Simulation summary

Ba3Zn6Si4TeO20 in C2/m, No. 12 was studied in r2SCAN, where its theoretical density equals 5.03 g cm⁻³, its formation energy ΔE_cp relative to the most competing phases equals -12 meV atom⁻¹ and its atomization energy per atom equals 5.18 eV/atom. Experiment gives Ba3Zn6Si4TeO20 (monoclinic) a density of 5.025 g/cm³ (X-ray). Within r2SCAN, the Zn3Ga2Ge3N8(103) surface in P-4, No. 81 (remark: may be polar) is found to have a surface energy per unit area of 2.38 J/m^2. Sr3Pd4In4 in Immm, No. 71 was studied in r2SCAN, where its formation enthalpy equals -0.70 eV/atom. Within r2SCAN, LaGd7Nb8O32 in C2, No. 5 is found to have a formation enthalpy of -3.41 eV/atom. CuGaTeSe in Cc, No. 9 was studied in r2SCAN, where its shear modulus G equals 30 GPa and its elastic modulus equals 78 GPa. the Fe3InGe2(0001) surface in P6/mmm, No. 191 was studied in r2SCAN, where its E_ad (intact H2O, r2SCAN) equals -0.30 eV. Within r2SCAN, ErIrP in Pnma, No. 62 is found to have a formation enthalpy of -1.28 eV/atom. ordered In0.75Al0.25P in P-43m, No. 215 was studied in DD-r2SCANH with spin-orbit coupling, where its calculated VBM–CBM gap equals 2.19 eV. Experiment gives In0.75Al0.25P (alloy, P63mc) a band gap of 2.05 eV (nanostructure, 300 K, cathodoluminescence). LaNiZn in Pnma, No. 62 was studied in r2SCAN, where its formation enthalpy equals -0.35 eV/atom. Within r2SCAN, Ni as a dilute alloying solute in Hf5Si4 in P41212, No. 92 is found to have a heat of solution of nickel on the silicon sublattice of 0.54 eV, a solution energy of Ni on the Si site at saturation of 1.62 eV and a relaxation volume of Ni on the Si site of -0.1 Å^3. Within r2SCAN, ordered HgSe0.5S0.5 in P-4m2, No. 115 is found to have a bulk modulus B_0 of 51 GPa. Within r2SCAN, the (11-20) surface of Mg7Hg2 in P-3m1 (remark: on (11−20), with the saddle 0.30 eV below the gas) is found to have an E_a(H2O(g) dissociative adsorption, r2SCAN) of 0.00 eV. Within an optimally tuned hybrid (PBE-based, with a spin-orbit correction), TiGeO4 in P-421m, No. 113 is found to have a calculated lowest direct band gap minus fundamental band gap from the optimally tuned hybrid of 0.00 eV. Within r2SCAN, Ho2AuIn3 in P3m1, No. 156 is found to have a shear modulus G of 43 GPa and an elastic modulus of 109 GPa. Within r2SCAN, Zr5Rh3 in P63/mcm is found to have a magnetization M of 0.00 μB per atom. Within r2SCAN, CoIr5 in Cmmm is found to have a max. atomic moment of 2.03 Bohr magnetons, a magnetization of 0.00 T, an absolute DOS spin polarization at E_F of 0.00 % and an energy change from FM to the most stable non-FM ordering of -145 meV per magnetic atom.